HfZrAg intermetallic (No. 107)
functional: DFT (r2SCAN)
longitudinal sound velocity vl (polycrystalline): 4.245 km s⁻¹
polycrystalline transverse sound velocity: 2.225 km s⁻¹
ΘD (elastic): 269.4 K

C8H16N2O8S2 (No. 2), -0.5% [001] uniaxial strain
functional: PET-MAD-S 1.6+D3(BJ) (machine-learned potential)
volume: 8.9 Å³ per atom
measured: unstrained C8H16N2O8S2 (P-1): volume 9.32 Å³/atom (295 K, diffraction)

CaLaAuGa intermetallic (No. 216)
functional: DFT (r2SCAN)
volume: 25.6 Å³ per atom

Sr4Au3Sb (strontium gold antimonide) (No. 139), -2% equibiaxial strain in (001)
functional: r2SCAN+SOC
average DOS within approximately ±0.2 eV of the Fermi level: 0.475 states/eV per atom
E_strain: 5.939 meV atom⁻¹
avg. in-plane stress (+ = tension): -1.650 GPa

CuAlTe2 (I-42d)
functional: hybrid DFT (HSE06)
volume: 27.7 Å³ per atom

HgZn5S5Se (No. 156)
functional: DFT-LDA
me*: 0.14 m_0

FePtAl2 intermetallic (No. 123)
functional: DFT-LDA
remark: without LO-TO splitting
top zone-centre optical mode: 464 1/cm

In3RbNa2BiAs (No. 156)
functional: PET-MAD-S 1.6 (machine-learned potential)
lowest q = 0 optical phonon frequency ν_opt (minus sign if imaginary): 10.73 1/cm

Ga2Al2B3As7 (No. 160), with the lattice vectors of Ga2Al2B3P7
functional: DFT (r2SCAN)
average distance from each atom to its closest neighbor: 2.151 Å
mean first-shell distance at the As site: 2.204 Å

lutetium niobate (No. 88), with the lattice vectors of LuBiO4
functional: DFT (r2SCAN)
me*: 2.18 m_0

GaAl4BAs6 (P3m1)
functional: hybrid DFT (HSE06)
calculated lowest direct bandgap: 0.900 eV

HfOI2 (No. 160), pressurized to 1.5 GPa
functional: TASK
calculated Eg: 1.83 eV

BAl3P2As2 (No. 35)
functional: GFN1-xTB (tight binding)
bulk modulus K: 82 GPa

Ru3Co intermetallic (No. 71)
functional: DFT (PBEsol)
remark: doubtful: it relaxed to a cell whose proportions differ from the given one's by over 8%
volume: 12.8 Å³ per atom

strontium zirconium selenide (No. 62), +0.5% [001] uniaxial strain
functional: DFT (r2SCAN)
me*: 0.57 m_0

MnS6F2 (C2/m)
functional: MS2
remark: doubtful: it includes the strain energy of another functional's geometry
ΔHf: -0.59 eV per atom